Computed values

Zn4Mg4S5Se3 (P3m1, trigonal)
functional: r²SCANh
computed direct gap Eg,dir: 2.889 eV

rutile germanium dioxide
functional: SOGGA11
computed direct gap Eg,dir: 2.152 eV
experiment: band gap 4.68 eV (rutile)

scheelite-type hafnium silicate (I41/a, tetragonal), ε_biax = -2.4% in the (110) plane
functional: OFR2
computed direct gap Eg,dir: 5.082 eV

Cd4Hg2SeTe5 (P3m1, trigonal)
functional: HSE06
computed direct gap Eg,dir: 0.408 eV

ZnInAlS4 (I-4), +3% biaxial strain in the (100) plane, other dimensions held
functional: DD-RSH-CAM
computed direct gap Eg,dir: 3.734 eV

ZnCdSi2SbP3 (P1, triclinic), at 4 gigapascals
functional: HSE06
computed direct gap Eg,dir: 1.536 eV

magnesium metagermanate ilmenite, under uniaxial strain of -2% in the [0001] direction
functional: r²SCAN0
computed direct gap Eg,dir: 7.229 eV
experiment: unstrained MgGeO3 (Pbca): optical gap 5.68 eV (polycrystal, 295 K, diffuse reflectance)

zinc-blende AlAs (F-43m), +0.75% biaxial strain in the (110) plane
functional: LDA
computed direct gap Eg,dir: 1.815 eV
experiment: unstrained AlAs (cubic, F-43m): smallest direct gap 2.95 eV

AgCaSrP (F-43m, cubic)
functional: B3PW91
computed direct gap Eg,dir: 0.875 eV

PtSnS2Se2 (P-3m1, trigonal), +2% biaxial strain in (0001), no Poisson relaxation
functional: HSE06+D3(BJ)
computed direct gap Eg,dir: 1.444 eV
elastic strain energy: 10.81 meV per atom
average in-plane stress (tensile positive): 3.987 GPa

Pb5Se4Te (R3m)
functional: r2SCAN
computed direct gap Eg,dir: 1.819 eV

CdSrCs2Cl6 (Fm-3m, cubic), ε_biax = -0.8% in the (110) plane
functional: DD-PBE0
computed direct gap Eg,dir: 7.468 eV

Bi4Se3O4 (Amm2, orthorhombic)
functional: HSE12+SOC
computed direct gap Eg,dir: 1.075 eV

SiGe (P3m1), +4.5% biaxial strain in the (0001) plane
functional: M05-2X
computed direct gap Eg,dir: 1.978 eV

AlGaInYN4 (Pm, monoclinic)
functional: r2SCAN
computed direct gap Eg,dir: 1.896 eV

arsenic trisulfide (As2S3) (C2/m, monoclinic)
functional: r²SCAN+D3(BJ)
computed direct gap Eg,dir: 1.133 eV
experiment: As2S3 (phase not stated): smallest direct gap 2.9 eV (single crystal, 10 K, strong direct-transition edge, optical absorption)

GeSiO4 (Cmmm), +2% biaxial strain in the (001) plane, other dimensions held
functional: LDA
computed direct gap Eg,dir: 2.682 eV

SnAg2MgS4 (I-4, tetragonal)
functional: BEEF-vdW
computed direct gap Eg,dir: 0.935 eV

PdTeO3 (P21/m, monoclinic), ε_biax = -1% in the (001) plane
functional: GW (G0W0 from r²SCAN)
computed direct gap Eg,dir: 1.990 eV

barium zincate (BaZnO2) (R-3m, rhombohedral), at 2 gigapascals
functional: revPBE0
computed direct gap Eg,dir: 5.518 eV

Sc5LaN6 (P-3m1, trigonal)
functional: HSE06
computed direct gap Eg,dir: 1.317 eV

SnPb5S5Se (P3m1, trigonal)
functional: r2SCAN
computed direct gap Eg,dir: 0.468 eV

CaBa3O4 (Cmmm, orthorhombic)
functional: LDA (VWN)
computed direct gap Eg,dir: 1.730 eV

BiYO2I2 (P4mm, tetragonal)
functional: DD-r²SCANH
computed direct gap Eg,dir: 3.667 eV

LiNbO3-type zinc metatitanate, under uniaxial strain of -1.6% in the [1-100] direction
functional: HSE06
computed direct gap Eg,dir: 4.553 eV
experiment: unstrained ZnTiO3 (R-3): band gap 3.1 eV

GaAl3P3As (Pmm2, orthorhombic)
functional: optB88-vdW
computed direct gap Eg,dir: 1.637 eV

AuNa3I2 (I4/mmm, tetragonal)
functional: HSE06
computed direct gap Eg,dir: 3.416 eV
directionally averaged hole effective mass (harmonic mean): 1.128 m0
G_Hill: 8.55 GPa
VRH-averaged elastic modulus E: 21.74 GPa
C11: 27.14 GPa
C12: 13.82 GPa

GaSiIO6 (P312, trigonal)
functional: HSE06
computed direct gap Eg,dir: 2.570 eV

Mg3BaS4 (P63/mmc, hexagonal)
functional: DD-RSH-CAM
computed direct gap Eg,dir: 3.500 eV

AgLiO (F-43m, cubic)
functional: HSE06
computed direct gap Eg,dir: 0.176 eV

ZnBa2H6 (P-3m1, trigonal), +2.4% biaxial strain in (0001), no Poisson relaxation
functional: DSH
computed direct gap Eg,dir: 3.313 eV

Al2MgGeN4 (I-42m, tetragonal), ε_biax = -1.5% in the (100) plane
functional: TPSS
computed direct gap Eg,dir: 3.441 eV